DFT results

crystal  symmetry  system  method  remark  result  lab value
Hf26N35  C2/m  -  r2SCAN  the magnetic order is undecided  magnetic moment 0.01 μB per atom  -
orthorhombic MgSiN2  #33  (120) slab  r2SCAN  -  surface energy 2.30 J/m²  -
Sn5 Te6  #166  -  r2SCAN+rVV10  -  formation energy -0.27 eV per atom  -
ScInSe2  R-3m  -  r2SCAN+rVV10  -  magnetic moment 0.00 μB per atom  -
S3 Sc2  #2  -  r2SCAN  -  magnetic moment 0.00 μB per atom  -
Ga1 Nb3  #123  -  r2SCAN  -  volume 17.6 Å³ per atom  Ga1 Nb3 (Pm-3n): volume = 17.21 Å³/atom (diffraction)
Al1 Ge1 Rh2  #123  -  r2SCAN  -  volume 13.7 Å³ per atom  -
Sc5Zr2WN8  C2/m  -  r2SCAN  -  states at Fermi level 0.25 per eV per atom  -
In1 O4 V1  #63  -  HSEsol  -  magnetic moment 0.00 μB per atom  -
K2NiF4-type Sr2SnO4  #139  -  HSE06  -  calculated least direct gap 4.89 eV; calculated band gap with spin-orbit coupling 4.51 eV  Sr2SnO4 (Cmce): optical gap = 4.6 eV (roughly, at an unstated temperature, by optical absorption)
Mo1 W1  #67  (001) slab  r2SCAN  on (001), next to Mo  barrier to splitting adsorbed H2O in r2SCAN 0.30 eV; transition-state energy for splitting H2O in r2SCAN -0.32 eV; energy of H2O's fragments side by side in r2SCAN -2.29 eV  -
Cr1 N18 O6 Zr15  #146  -  r2SCAN  -  magnetic moment 0.00 μB per atom  -